Within SevenNet-0 (machine-learned potential), BaSrCa2Sb2O (I4mm, tetragonal) is found to have a minimum optical phonon frequency ω_min at the Γ point (imaginary modes negative) of 53.09 cm-1.
Within HSE06, In2PSb (R3m, rhombohedral) (external pressure of 3 GPa) is found to have a calculated E_g of 0.00 eV.
Within PBEsol+DMFT, CrB2 (P6_3/mmc, hexagonal) is found to have a largest long-lived d-shell local moment in the paramagnetic state of 0.168 μB, a largest instantaneous d-shell moment m_inst of 1.859 μB and a mass enhancement factor of 1.215.
MnTiF6 (Fm-3m, cubic) (-2% [111] uniaxial strain) was studied in PBEsol (remark: without LO-TO splitting), where its top zone-centre optical mode equals 618 cm-1.
Within PBEsol, Cu2AuSbSe4 (I-42m, tetragonal) is found to have a volume per atom of 23.4 Å³/atom.
Within PET-MAD-S 1.6 (machine-learned potential), Ca6Se3O2 (C2/m, monoclinic) (under biaxial strain of +0.5% in the (001) plane) (remark: without LO-TO splitting) is found to have a top zone-centre optical mode of 307 cm-1.
PrCrO3 (R-3c, rhombohedral) was studied in PBEsol+SOC, where its magnetization M equals 0.99 μB per atom.
Ta2WSiC4 (P3m1, trigonal) was studied in RPA@r2SCAN, where its formation enthalpy equals 0.18 eV/atom.
Mn2CoAl (F-43m, cubic) (uniaxially strained by +1% along [001], zero transverse strain) was studied in r2SCAN (remark: without LO-TO splitting), where its top zone-centre optical mode equals 333 cm-1.
Within r2SCAN, LaRuAsO (P4/nmm, tetragonal) is found to have a room-temperature resistivity of 28.9 μΩ-cm.
Within r2SCAN, Zn2C (P6_3/mmc, hexagonal) (remark: doubtful) is found to have a volume per atom of 13.9 Å³/atom.
MoN2 (Fd-3m, cubic) was studied in HSE06, where its minimum optical phonon frequency ω_min at the Γ point (imaginary modes negative) equals 66.41 cm-1.
Within WC, SnSi3O8 (C2/m, monoclinic) is found to have a calculated E_g of 3.47 eV.
CsCu2BiCl6 (R-3, rhombohedral) was studied in r2SCAN+D4, where its volume per atom equals 32.6 Å³/atom.
Within PBEsol, YAu4 (I4/mmm, tetragonal) is found to have a calculated E_g of 0.00 eV.
BaMgPd2In2 (P-3m1) was studied in PET-OMAD-S (machine-learned potential), where its formation enthalpy equals -0.57 eV/atom.
In experiments on SnO2 (P42/mnm), the band gap is 3.8 eV (rutile, powder, UV-vis-NIR diffuse reflectance). tetragonal rutile SnO2 was studied in HSE06, where its calculated E_g equals 2.84 eV.
Within PBEsol, Zn6In2N (Fm-3m) is found to have a minimum optical phonon frequency ω_min at the Γ point (imaginary modes negative) of 48.76 cm-1, an EPC constant λ of 0.748 and an electronic mean free path at T = 300 K of 6.060 nm.
ZnNi2AuN (P4/mmm, tetragonal) (constrained to the MgNi2AuN lattice) was studied in AM05, where its density of states N(E) averaged over approximately E_F ± 0.2 eV equals 0.681 states/eV per atom and its highest spin magnetic moment among all atomic sites equals 0.000 μB.
Ti3MoIr2 (Cmmm, orthorhombic) (under biaxial strain of -1% in the (001) plane) was studied in HISS, where its volume per atom equals 14.5 Å³/atom.
K2HgSnSe4 (I-42m, tetragonal) (under biaxial strain of -3% in the (001) plane) was studied in HSE06, where its calculated lowest direct band-gap energy E_dir equals 2.390 eV, its E_strained − E_unstrained equals 7.910 meV per atom and its average in-plane stress (tensile positive) equals -1.528 GPa.
Within HSE06, Sc3As2S (P-3m1, trigonal) is found to have a B_0 of 95 GPa.
Within r2SCAN, SrCa3Hg2Ge2 (P-4m2) is found to have a formation enthalpy of -0.66 eV/atom.
HfNbTi2C4 (Pmm2, orthorhombic) was studied in rev-vdW-DF2, where its formation enthalpy equals -0.91 eV/atom.
Hf2TaRu (P4/mmm, tetragonal) was studied in SevenNet-l3i5 (machine-learned potential) (remark: without LO-TO splitting), where its top zone-centre optical mode equals 159 cm-1.
AgCuZnSiTe2Se2 (P1, triclinic) was studied in PBEsol, where its calculated E_g equals 0.52 eV.
Sc6HfZrCu4 (I4/mmm, tetragonal) was studied in LDA (remark: doubtful: it includes the strain energy of another functional's geometry), where its formation enthalpy equals -0.11 eV/atom.
In the lab, LaCuOSe (P4/nmm) shows a volume of 18.19 Å³/atom (diffraction). LaCuOSe (P4/nmm) was studied in PBEsol, where its volume per atom equals 17.4 Å³/atom.
AgAlSiSe4 (I-4, tetragonal) (+2% [001] uniaxial strain) was studied in PBEsol, where its minimum optical phonon frequency ω_min at the Γ point (imaginary modes negative) equals 52.39 cm-1, its orientationally averaged electronic relative permittivity ε_r,∞ equals 7.591, its directionally averaged long-wavelength refractive index equals 2.755 and its optical birefringence (extraordinary minus ordinary) equals -0.016.
Within PBEsol, KLuIn2Br6 (R3, rhombohedral) is found to have a low-frequency dielectric constant of 11.0.
AlInGa4P4Sb2 (C2) was studied in HSE06, where its avg. distance from In to its 4 NNs equals 2.642 Å and its avg. distance from Al to its 4 NNs equals 2.503 Å.
Within HSE06, ScIn3GaN5 (R3m, rhombohedral) is found to have a lattice parameter along the a axis of 3.443 Å, a lattice parameter c of 42.14 Å, a density ρ of 6.094 g cm⁻³ and an average nearest-neighbor distance of 2.072 Å.